{"compound": "Zn₃Ga₂(SeO₃)₆", "space_group": "P2₁/c", "method": "HSE06", "computed minimum vertical gap between the valence and conduction bands [eV]": 5.65, "bandgap calculated with spin–orbit coupling (SOC) [eV]": 5.58}
{"compound": "AgBSe₂", "space_group": "C2/c", "method": "HSE06", "computed minimum vertical gap between the valence and conduction bands [eV]": 2.16, "bandgap calculated with spin–orbit coupling (SOC) [eV]": 1.72}
{"compound": "SbAsSe₃", "space_group": "Pnma", "method": "HSE06", "computed minimum vertical gap between the valence and conduction bands [eV]": 0.98, "bandgap calculated with spin–orbit coupling (SOC) [eV]": 0.89, "computed minimum direct band gap with spin-orbit coupling [eV]": 0.94}
{"compound": "alpha-Nd₂S₃", "method": "HSE06", "remark": "4f levels left out", "computed minimum vertical gap between the valence and conduction bands [eV]": 1.53, "experiment": "Nd2S3 (γ, Th3P4-defect structure, I-43d): optical gap 3.0 eV (approximate value, optical absorption)"}
{"compound": "Na₂ZrTeS₂", "space_group": "C2/m", "method": "HSE06", "computed minimum vertical gap between the valence and conduction bands [eV]": 2.00, "bandgap calculated with spin–orbit coupling (SOC) [eV]": 1.59, "computed minimum direct band gap with spin-orbit coupling [eV]": 1.93}
{"compound": "Bi₃ScTi₃O₁₂", "space_group": "Pc", "method": "r²SCAN", "computed minimum vertical gap between the valence and conduction bands [eV]": 2.78, "bandgap calculated with spin–orbit coupling (SOC) [eV]": 2.69}
{"compound": "ScCrV₂O₆", "space_group": "P1", "method": "r2SCAN+U", "computed minimum vertical gap between the valence and conduction bands [eV]": 1.42}
{"compound": "K₂PaIrO₆", "space_group": "Fm-3m", "method": "HSE06", "computed minimum vertical gap between the valence and conduction bands [eV]": 1.25}
{"compound": "CeUO₅", "space_group": "C2/c", "method": "HSE06", "computed minimum vertical gap between the valence and conduction bands [eV]": 3.34, "bandgap calculated with spin–orbit coupling (SOC) [eV]": 2.83, "computed minimum direct band gap with spin-orbit coupling [eV]": 3.01}
{"compound": "Cs₂H₆TeO₆Cl₂", "space_group": "P2₁/c", "method": "HSE06", "computed minimum vertical gap between the valence and conduction bands [eV]": 5.21, "bandgap calculated with spin–orbit coupling (SOC) [eV]": 5.20, "computed minimum direct band gap with spin-orbit coupling [eV]": 5.20}
{"compound": "LiMnAs₂O₇", "space_group": "P1", "method": "HSE06", "computed minimum vertical gap between the valence and conduction bands [eV]": 3.02}
{"compound": "PbBiPuO₆", "space_group": "P-31c", "method": "r2SCAN+U", "computed minimum vertical gap between the valence and conduction bands [eV]": 1.72, "bandgap calculated with spin–orbit coupling (SOC) [eV]": 1.43}
{"compound": "InTaF₆", "space_group": "P1", "method": "HSE06", "computed minimum vertical gap between the valence and conduction bands [eV]": 4.90, "bandgap calculated with spin–orbit coupling (SOC) [eV]": 4.76, "computed minimum direct band gap with spin-orbit coupling [eV]": 4.76}
{"compound": "CaHfSiO₅", "space_group": "C2/c", "method": "HSE06", "computed minimum vertical gap between the valence and conduction bands [eV]": 6.73, "bandgap calculated with spin–orbit coupling (SOC) [eV]": 6.69, "computed minimum direct band gap with spin-orbit coupling [eV]": 6.71}
{"compound": "alpha-SnO", "method": "GW (G₀W₀@HSE06)", "computed minimum vertical gap between the valence and conduction bands [eV]": 3.11, "Z_VBM": 0.80, "spectral weight of the quasiparticle peak at the CBM": 0.82, "experiment": "smallest direct gap 2.27 eV"}
{"compound": "Eu(OH)Cl", "space_group": "P63mc", "method": "HSE06", "computed minimum vertical gap between the valence and conduction bands [eV]": 2.61}
{"compound": "LiCm2HO3", "space_group": "Immm", "method": "HSE06", "computed minimum vertical gap between the valence and conduction bands [eV]": 4.07, "bandgap calculated with spin–orbit coupling (SOC) [eV]": 3.00}
{"compound": "Ni2FeV3(PO4)6", "space_group": "P1", "method": "r2SCAN+U", "computed minimum vertical gap between the valence and conduction bands [eV]": 0.42}
{"compound": "Cs₄SnGeS₆", "space_group": "Cm", "method": "r2SCAN+rVV10", "computed minimum vertical gap between the valence and conduction bands [eV]": 2.91, "bandgap calculated with spin–orbit coupling (SOC) [eV]": 2.88}
{"compound": "C15H12ClN3O", "space_group": "P-1", "method": "HSE06", "computed minimum vertical gap between the valence and conduction bands [eV]": 3.85, "bandgap calculated with spin–orbit coupling (SOC) [eV]": 3.85}
{"compound": "Na₂Cr₂SbS₆", "space_group": "C2/m", "method": "r²SCAN", "computed minimum vertical gap between the valence and conduction bands [eV]": 1.50, "bandgap calculated with spin–orbit coupling (SOC) [eV]": 0.41}
{"compound": "Rb₂AgCl₃", "space_group": "Pnma", "method": "HSE06", "computed minimum vertical gap between the valence and conduction bands [eV]": 4.51, "bandgap calculated with spin–orbit coupling (SOC) [eV]": 4.45}
{"compound": "TlFeCr2O8", "space_group": "C2/m", "method": "HSE06", "computed minimum vertical gap between the valence and conduction bands [eV]": 2.97, "bandgap calculated with spin–orbit coupling (SOC) [eV]": 2.94}
{"compound": "ErPa4O10", "space_group": "I4/m", "method": "HSE06", "remark": "4f levels left out", "computed minimum vertical gap between the valence and conduction bands [eV]": 0.33}
{"compound": "CsBaSiO₃(OH)", "space_group": "P2₁", "method": "HSE06", "computed minimum vertical gap between the valence and conduction bands [eV]": 5.34, "bandgap calculated with spin–orbit coupling (SOC) [eV]": 5.34}
{"compound": "NaPuCl₄", "space_group": "P4/mmm", "method": "HSE06", "computed minimum vertical gap between the valence and conduction bands [eV]": 3.30}
{"compound": "Bi2OS2", "space_group": "C2/m", "method": "GW (G₀W₀@r2SCAN)", "computed minimum vertical gap between the valence and conduction bands [eV]": 2.27, "Z_VBM": 0.75, "spectral weight of the quasiparticle peak at the CBM": 0.79, "bandgap calculated with spin–orbit coupling (SOC) [eV]": 1.71, "computed minimum direct band gap with spin-orbit coupling [eV]": 1.79, "experiment": "Bi2OS2 (P4/nmm): optical gap 0.99 eV (from a Tauc plot that assumes a direct transition, at an unstated temperature, by diffuse reflectance, on a powder)"}
{"compound": "Ba2GeTe2S2", "space_group": "P21/m", "method": "HSE06", "computed minimum vertical gap between the valence and conduction bands [eV]": 1.79, "bandgap calculated with spin–orbit coupling (SOC) [eV]": 1.49, "computed minimum direct band gap with spin-orbit coupling [eV]": 1.66}
{"compound": "C15H19NO", "space_group": "P-1", "method": "HSE06", "computed minimum vertical gap between the valence and conduction bands [eV]": 3.55, "bandgap calculated with spin–orbit coupling (SOC) [eV]": 3.36}
{"compound": "Rb2PuSi3O9", "space_group": "P63/m", "method": "r²SCAN", "computed minimum vertical gap between the valence and conduction bands [eV]": 1.38, "bandgap calculated with spin–orbit coupling (SOC) [eV]": 1.44}
{"compound": "Yb(OH)₂Cl", "space_group": "Pnma", "method": "HSE06", "computed minimum vertical gap between the valence and conduction bands [eV]": 4.03}
{"compound": "Cs3WH7", "space_group": "Fmm2", "method": "HSE06", "computed minimum vertical gap between the valence and conduction bands [eV]": 2.61}